Sr2NiF6 in P-3m1 was studied in PBEsol (remark: doubtful), where its average electron effective mass equals 4.19 m₀.

Within vdW-DF3-opt1, substitutional Sb on the Bi site (11-fold site) in a sheet of BiCu (sublattice concentration 1/16) (remark: doubtful) is found to have a density of states within about 0.4 eV of the Fermi energy of 0.344 states/eV per atom.

monoclinic Ag₂Au₃Pt₂ in C2/m was studied in r²SCAN+SOC, where its calculated bandgap equals 0.00 eV.

Substitutional Cl on the O site (next to 2 Cd and 2 Zn) in tetragonal ZnCdMgO₃ in P4̄m2 (sublattice concentration 1/24) was studied in HSE06, where its calculated maximum gap around the Fermi energy equals 2.064 eV and its calculated ε(lowest unoccupied) − ε(highest occupied) equals 0.000 eV.

A (100)-oriented surface of tetragonal NiIrCaP₂ in I4̄m2 (slab thickness = 3.9 Å) was studied in PBEsol, where its electron work function equals 3.89 eV.

alpha-tin in Fd3̄m was studied in PBEsol, where its mean atomic volume equals 34.9 A^3/atom. Experiment gives Sn (Fd-3m) a volume of 34.19 Å³/atom (diffraction).

The (110) surface of TiAuAl in I4mm (8.3 Å film) was studied in r²SCAN+rVV10 (remark: doubtful: it includes the strain energy of another functional's geometry), where its E_surf equals 1.76 J/m².

Neutral antisite Zr on the Nb sublattice in monoclinic NbTiZrN₃ in C2/c (cell size N_atoms = 36) was studied in PBEsol, where its density of states within about 0.4 eV of the Fermi energy equals 0.401 states/eV per atom.

A neutral missing Cr atom in hexagonal chromium dinitride in P6̄m2 (N-rich environment, 36 atoms per supercell) was studied in LDA (remark: doubtful: it includes the strain energy of another functional's geometry), where its formation enthalpy equals 4.40 eV.

Within r²SCAN+D3(BJ), a (110)-oriented surface of tetragonal TaHfVC₃ in I4mm (slab thickness = 6.6 Å) is found to have an E_surf of 1.79 J/m².

As substituting for S (site 1 of 3) in LiBa2GaS4 in P21/m (1 in 16) was studied in mTASK, where its cell spin magnetic moment equals 1 μ_B and its maximum local spin moment equals 0.403 μ_B.

Within PBEsol, rhombohedral ordered Sr₀.₅Ca₀.₅BiO₃ in R3 (remark: doubtful: the cell and its end members may not have kept one structure) is found to have an energy of mixing ΔE_mix (reference states: SrBiO₃ and CaBiO₃, both in space group R3̄) of 3.891 meV/atom.

Substitutional Fe on the Co site (site 1 of 2) in Co₃B₂O₆ kotoite (sublattice concentration 1/12) was studied in PBEsol (remark: not the ground state), where its cell spin magnetic moment equals 37 μ_B and its maximum local spin moment equals 3.627 μ_B.

A (001)-oriented surface of orthorhombic SnTi₂ in Cmcm (slab thickness = 4.4 Å) was studied in r2SCAN, where its average distance from each atom to its closest neighbor equals 2.627 angstrom, its slab thickness d between the centres of the outermost atoms equals 2.690 angstrom and its minimum interatomic distance equals 2.315 angstrom.

A (110) surface slab of Sc₃BC₃ (~12 Å thick, indexed on the ordered crystal's axes, outermost Sc replaced by Mg) was studied in HSE06, where its electron work function equals 4.57 eV.

A (112̄0)-oriented surface of rhombohedral Ta₃C₂ in R3̄m (slab thickness = 6.2 Å) was studied in r2SCAN, where its electron work function equals 3.67 eV.

CdSnZn2Te4 in I-4 was studied in HSE06, where its calculated maximum gap around the Fermi energy equals 0.919 eV and its calculated ε(lowest unoccupied) − ε(highest occupied) equals 0.919 eV.

A neutral missing N atom (site 4 of 7) in trigonal Al₂Ga₆N₇P in P3m1 (cell size N_atoms = 48) was studied in HSE06, where its density of states within about 0.4 eV of the Fermi energy equals 0.071 states/eV per atom.

Within HISS, a (101̄0)-oriented surface of rhombohedral AlZnAg₂Y₄ in R3̄m (slab thickness = 5.8 Å) (remark: doubtful: it includes the strain energy of another functional's geometry) is found to have an E_surf of 1.26 J/m².

Within r²SCAN+rVV10, monoclinic Fe₂Ca₂Ge₂N in C2/m is found to have a density of states within about 0.2 eV of the Fermi energy of 0.448 states/eV per atom.

The (11-20) surface of MgCu2Se2 in R-3m (11.7 Å film) was studied in MVS, where its ionization potential (IP) equals 5.17 eV.

Within r2SCAN, substitutional S on the Br site in cubic AgLaFr₂Br₆ in Fm3̄m (sublattice concentration 1/18) is found to have an a-axis length of 11.47 angstrom, an avg. dopant–NN distance (2 neighbors) of 2.547 angstrom and a ΔV/V (per-atom volumes) of -2.113 %.

Within AM05, a (001)-oriented surface of orthorhombic Ca₂PN₃ in Cmce (slab thickness = 5.6 Å) is found to have an ionization potential (IP) of 3.71 eV.

Substitutional Sb on the Si site (site 1 of 4) in trigonal ordered Sn₀.₂Si₀.₈C in P3m1 (sublattice concentration 1/16) was studied in PBEsol, where its energy of substitution equals 3.94 eV.